Computed values

We ran GGA-PBE on an atomically thin sheet of MoTe2 (+0.5% in-plane biaxial strain) and found that its orientationally averaged effective hole mass (harmonic average) is 0.649 mₑ, its E_strain is 0.500 meV per atom and its average in-plane stress (tensile positive) is 0.499 N/m.
We ran rVV10 on hexagonal Cu2NiSe3 (space group P-6m2) (at 3 GPa) (remark: doubtful) and found that its net magnetic moment μ is 0.1 μB/atom.
We ran GGA-PBE on tetragonal Bi2ScAlO6 (space group P4/mmm) and found that its computed energy band gap is 0.9 eV.
We ran GGA-PBEsol on Na3AsS4 (space group I-43m) and found that its polycrystalline longitudinal sound velocity is 3.745 km s⁻¹, its S-wave velocity of the polycrystalline material is 1.715 km s⁻¹ and its Debye temperature from elastic wave velocities is 207.5 K.
When Si8C7Ge (space group Pm) (+2% biaxial strain in the (100) plane) is calculated with PET-OMat-S (machine-learned potential), the cell volume per atom is 12 Å^3/atom.
We ran GGA-PBE on TiWTe8 (space group P422) and found that its E_f is -0.2 eV per atom.
When GeS (space group F-43m) is calculated with rev-vdW-DF2, the relative total energy (Cmcm phase taken as zero) is 330.0 meV per atom.
We ran PET-OMAD-S+D3(BJ) (machine-learned potential) on monoclinic Al5As3Sb2 (space group C2) (remark: without LO-TO splitting) and found that its highest optical phonon frequency at Γ is 353 cm-1.
We ran revPBE on alpha-GeTe (space group R3m) (-1.5% biaxial strain in the (0001) plane) and found that its lowest zone-centre optic mode frequency (negative when imaginary) is 124.8 cm-1.
We ran GGA-PBE on hexagonal NaLiS (space group P63/mmc) (remark: doubtful) and found that its orientationally averaged effective hole mass (harmonic average) is 0.778 mₑ.
We ran AM05 on CuCdSn2O6 (space group R3) and found that its density of states N(E) averaged over approximately E_F ± 0.2 eV is 0.363 states/eV per atom, its spin polarisation of the electronic states near the Fermi level is -97.19 % and its maximum local spin moment is 0.576 μB.
When SnGe5Se2Te4 (space group Cm) (+1% uniaxial strain along [001]) is calculated with GGA-PBE, the d_max from Sn to its first coordination shell is 3.338 Å and the mean transverse strain ε_trans is -0.027 %.
In experiments on Co (Fm-3m), the saturation moment per atom is 1.7 μB (close-packed cubic). We ran LDA on fcc Co and found that its net magnetic moment μ is 1.6 μB/atom.
When cubic Li2Y (space group Fd-3m) (lattice fixed to that of Li2Ca) is calculated with GGA-PBEsol, the density of states N(E) averaged over approximately E_F ± 0.2 eV is 1.030 states/eV per atom.
We ran GGA-PBEsol on Cs4GaVCl12 (space group R-3m) and found that its cell volume per atom is 29 Å^3/atom.
When rhombohedral GeSi7 (space group R3m) is calculated with GGA-PBEsol, the electron band mass is 0.26 mₑ.
In the lab, unstrained NbC (Fm-3m) shows a band gap of 0 eV (a metal, no gap). When cubic NbC ((111) biaxial strain, ε = -3%) is calculated with r²SCAN, the computed energy band gap is 0.0 eV.
When monoclinic Zn2VAsO7 (space group C2/m) (0% unlike-species pairs, C2/m ordering) is calculated with GGA-PBEsol, the E_f is -1.7 eV per atom.
When tetragonal BaSrTi2O6 (space group P4mm) ((001) biaxial strain, ε = +3%) is calculated with rigid-ion Morse (force field) (remark: doubtful), the E_strain is 14.76 meV per atom and the mean biaxial stress (tension positive) is 6.031 GPa.
We ran MACE-MPA-0+D3(BJ) (machine-learned potential) on WMoS2Se2 (space group P-6m2) and found that its lowest zone-centre optic mode frequency (negative when imaginary) is 19.28 cm-1.
When tetragonal CdZn2PAs (space group P4mm) is calculated with GGA-PBEsol, the density of states N(E) averaged over approximately E_F ± 0.2 eV is 0.236 states/eV per atom.
We ran GGA-PBEsol on tetragonal BaCdAsF (space group P4/nmm) (lattice fixed to that of BaCdSbF) and found that its orientationally averaged effective hole mass (harmonic average) is 0.337 mₑ.
We ran r²SCAN on monoclinic Mg5Zn2O7 (space group C2/m) and found that its computed minimum vertical band gap is 4.199 eV.
We ran rev-vdW-DF2 on monoclinic Ge8SSe5Te2 (space group Pm) and found that its computed energy band gap is 0.4 eV.